Computed values

With HSE06, we obtain for Au6Si in P4/mmm (remark: without LO-TO splitting) a maximum zone-center phonon frequency (no LO-TO splitting) of 266 1/cm. Calculations on Li3MgO in Pm-3m with PBEsol (remark: without LO-TO splitting) yield a maximum zone-center phonon frequency (no LO-TO splitting) of 423 1/cm. With r²SCAN, we obtain for AlCr2ScO6 in R3 (remark: without LO-TO splitting) a maximum zone-center phonon frequency (no LO-TO splitting) of 682 1/cm. Calculations on ordered In0.5Al0.5Sb0.5As0.5 in Pmm2 with r²SCAN (remark: without LO-TO splitting) yield a maximum zone-center phonon frequency (no LO-TO splitting) of 329 1/cm. Calculations on Y4Sb3Te in Pmm2 with PET-OMAD-S (machine-learned potential) (remark: without LO-TO splitting) yield a maximum zone-center phonon frequency (no LO-TO splitting) of 197 1/cm. Calculations on Mn5Zr4Y in P4/mmm with PET-OMat-S (machine-learned potential) (remark: without LO-TO splitting) yield a maximum zone-center phonon frequency (no LO-TO splitting) of 201 1/cm. Calculations on Ga6NP4As in P3m1 with SevenNet-l3i5 (machine-learned potential) (remark: without LO-TO splitting) yield a maximum zone-center phonon frequency (no LO-TO splitting) of 474 1/cm. Calculations on SnCr7 in Pm-3 with MACE-MPA-0 (machine-learned potential) (remark: without LO-TO splitting) yield a maximum zone-center phonon frequency (no LO-TO splitting) of 268 1/cm. With MACE-MPA-0 (machine-learned potential), we obtain for Pb3STe2 in P3m1 (remark: without LO-TO splitting) a maximum zone-center phonon frequency (no LO-TO splitting) of 232 1/cm. With PET-OMat-S (machine-learned potential), we obtain for PbSi7C2 in Imm2 (remark: without LO-TO splitting) a maximum zone-center phonon frequency (no LO-TO splitting) of 724 1/cm. Calculations on SnPd5Mg in P4/mmm with PBEsol (remark: without LO-TO splitting) yield a maximum zone-center phonon frequency (no LO-TO splitting) of 257 1/cm. With HSE03, we obtain for TiZnMg2 in P4/mmm (remark: without LO-TO splitting) a maximum zone-center phonon frequency (no LO-TO splitting) of 331 1/cm. Calculations on Gd2Pd6In in P-3m1 with r²SCAN (remark: without LO-TO splitting) yield a maximum zone-center phonon frequency (no LO-TO splitting) of 253 1/cm. Calculations on CuInTe2 (copper indium telluride) in Pmn2_1 with PBEsol (remark: without LO-TO splitting) yield a maximum zone-center phonon frequency (no LO-TO splitting) of 185 1/cm. With SevenNet-0 (machine-learned potential), we obtain for PtMn7 in P4/mmm (remark: not the ground state; without LO-TO splitting) a maximum zone-center phonon frequency (no LO-TO splitting) of 313 1/cm. With SevenNet-0 (machine-learned potential), we obtain for ordered PbSe0.8Te0.2 in R3m (remark: without LO-TO splitting) a maximum zone-center phonon frequency (no LO-TO splitting) of 146 1/cm. Calculations on Ni2PdZrSi4 in Pm with SevenNet-l3i5 (machine-learned potential) (remark: without LO-TO splitting) yield a maximum zone-center phonon frequency (no LO-TO splitting) of 445 1/cm. Calculations on VTa8 in I4/mmm with PET-OMat-S (machine-learned potential) (remark: without LO-TO splitting) yield a maximum zone-center phonon frequency (no LO-TO splitting) of 188 1/cm. Calculations on BaCd3O4 in Cmmm with MACE-MPA-0 (machine-learned potential) (remark: without LO-TO splitting) yield a maximum zone-center phonon frequency (no LO-TO splitting) of 436 1/cm. In the lab, CO2 (alpha-CO2 (cubic), Pa-3) shows a highest zone-centre phonon of 2344 cm⁻¹ (film, 65 K, infrared transmission spectroscopy). With optB86b-vdW, we obtain for CO2 (carbon dioxide) in Cmce (P = 2 GPa) (remark: without LO-TO splitting) a maximum zone-center phonon frequency (no LO-TO splitting) of 2358 1/cm. With PBEsol, we obtain for Pb3BaS4 in P4/mmm (remark: without LO-TO splitting) a maximum zone-center phonon frequency (no LO-TO splitting) of 234 1/cm. With PET-OMat-S (machine-learned potential), we obtain for CuFeNb3 in Fmmm (remark: without LO-TO splitting) a maximum zone-center phonon frequency (no LO-TO splitting) of 305 1/cm. With PET-OMat-S (machine-learned potential), we obtain for Al3PdRh2Zr3 in P-62m (remark: without LO-TO splitting) a maximum zone-center phonon frequency (no LO-TO splitting) of 307 1/cm. Calculations on RhRuTiB in F-43m with PBEsol (remark: without LO-TO splitting) yield a maximum zone-center phonon frequency (no LO-TO splitting) of 287 1/cm. With PET-OMat-S (machine-learned potential), we obtain for MgSnBi2 in P4/mmm (remark: without LO-TO splitting) a maximum zone-center phonon frequency (no LO-TO splitting) of 127 1/cm. Calculations on TiSiSe in P4/nmm (on the lattice of ZrSiSe) with PET-OMAD-S (machine-learned potential) (remark: without LO-TO splitting) yield a maximum zone-center phonon frequency (no LO-TO splitting) of 326 1/cm. With MACE-MPA-0 (machine-learned potential), we obtain for MnCo7 in P-6m2 (remark: without LO-TO splitting) a maximum zone-center phonon frequency (no LO-TO splitting) of 231 1/cm. Calculations on CdZr2C in P6_3/mmc with HSE06 (remark: without LO-TO splitting) yield a maximum zone-center phonon frequency (no LO-TO splitting) of 580 1/cm. Calculations on Al2GaP3 in P3m1 (+1.6% axial strain along [0001] at fixed cross-section) with MACE-MPA-0 (machine-learned potential) (remark: without LO-TO splitting) yield a maximum zone-center phonon frequency (no LO-TO splitting) of 425 1/cm. Calculations on C42F28 in P-1 with SevenNet-0+D3(BJ) (machine-learned potential) (remark: doubtful: it relaxed to a cell whose proportions differ from the given one's by over 8%; without LO-TO splitting) yield a maximum zone-center phonon frequency (no LO-TO splitting) of 1601 1/cm. Calculations on SbGaS2Se in Cm with PET-OMat-S (machine-learned potential) (remark: without LO-TO splitting) yield a maximum zone-center phonon frequency (no LO-TO splitting) of 325 1/cm. Calculations on Zn4Y6CdMg in P4/mmm with PBEsol (remark: without LO-TO splitting) yield a maximum zone-center phonon frequency (no LO-TO splitting) of 217 1/cm.